Within PBEsol, YGe$_{2}$ (yttrium germanide) [P6/mmm, no. 191] (at the lattice parameters of YSi$_{2}$) is found to have an electronic DOS in a window of about ±0.2 eV centered on the Fermi energy of 0.535 states/eV per atom and a mean Fermi velocity ⟨v$_{F}$⟩ of 7.113 10⁵ m/s.
Within r2SCAN, ZrPtSi [Pnma] is found to have a formation energy of -1.2 eV/atom.
Within r2SCAN, ScInN$_{2}$ (scandium indium nitride) [P4/nmm, no. 129] (ε$_{biax}$ = +0.75% in the (001) plane) is found to have a volume of 12 Å3/atom.
Measurements on unstrained MgVO3 (Cmmm) find a volume of 13.88 Å³/atom (diffraction). Within PET-OMat-S+D3(BJ) (machine-learned potential), MgVO$_{3}$ (magnesium vanadium oxide) [Cmcm, no. 63] (-2% [001] uniaxial strain) is found to have a volume of 14 Å3/atom.